Simulation summary

| Formula | Symmetry | Method | Cell volume per atom [Å³ per atom] | measured |
|---|---|---|---|---|
| HgZnTeS | R3m | DFT-r2SCAN | 27.1 | - |
| CaRh2Ge2 | I4/mmm | DFT-r2SCAN | 17.9 | - |
| RaTa7O9 | P4/mmm | DFT-r2SCAN | 12.9 | - |
| K2HgSnSe4 | I-42m | DFT-HSE06 | 29.6 | volume 28.27 Å³/atom (diffraction) |
| SrLaNiRuO6 | Pc | DFT-r2SCAN | 12.1 | - |
| Gd2WO6 | P212121 | r2SCAN+U | 13.5 | - |
| RuSb4 | C2/m | DFT-r2SCAN | 26.6 | - |
| low-cristobalite GaPO4 | - | DFT-r2SCAN | 13.9 | volume 13.89 Å³/atom (diffraction) |
| NaZn4P3 | R-3m | DFT-HSE06 | 18.8 | - |
| HfSe3 | P21/m | DFT-r2SCAN | 24.5 | - |
| Na3BiO(OH)4·2H2O | P-1 | r2SCAN+rVV10 | 9.5 | volume 10.13 Å³/atom (diffraction) |
| Mg2GeSiN4 | Pmn21 | r2SCAN+rVV10 | 11.1 | - |
| Ti2V(PO4)3 | R-3c | r2SCAN+U | 12.3 | - |
| HgBeTe2 | I-42d | DFT-HSE06 | 27.9 | - |
| WB4 | P63/mmc | DFT-r2SCAN | 8.3 | - |
| CsSmMnSe3 | Cmcm | DFT-r2SCAN | 32.1 | volume 31.32 Å³/atom (153 K, diffraction) |